Computed values

[GGA-PBE] monoclinic Ga3AlP3Sb [Cm]: lattice parameter a = 6.946 Å, b-axis lattice constant = 4.017 Å, unit-cell parameter c = 13.37 Å, ρ = 4.075 g cm⁻³, ⟨dNN⟩ = 2.415 Å, average distance between P and its 4 nearest neighbours = 2.421 Å
[GGA-PBE] monoclinic Hf2ZrTiO8 [Cm], neutral Ti-on-Hf antisite defect (TiHf) (site 1 of 2), 36-atom host supercell: average outward relaxation of the first-neighbor shell around the defect = -0.077 Å, greatest distance moved by any host atom = 0.123 Å
[GGA-PBE] cubic In6PtGe2O9 [Fm-3m]: lattice parameter a = 10.24 Å [measured: a = 10.06 Å (single crystal, diffraction)]
[GGA-PBEsol] wurtzite AlAs(11-20) slab [P63mc], film thickness 8.0 Å: computed Eg = 1.62 eV [measured: bulk AlAs (F-43m): band gap = 2.16 eV]